[r2SCAN meta-GGA] U2Ni21B6 [No. 225]: volume = 10.1 Å3/atom; vs observed: volume = 10.40 Å³/atom (diffraction)